Experimentally, unstrained CsGeCl3 (R3m) has a highest zone-centre phonon of 237 cm⁻¹ (powder, unpolarised Raman). With GGA-PBE, we obtain for rhombohedral CsGeCl3 in R3m (+0.75% uniaxial strain along [1-100]) (remark: without LO-TO splitting) a top optical phonon of 227 cm⁻¹.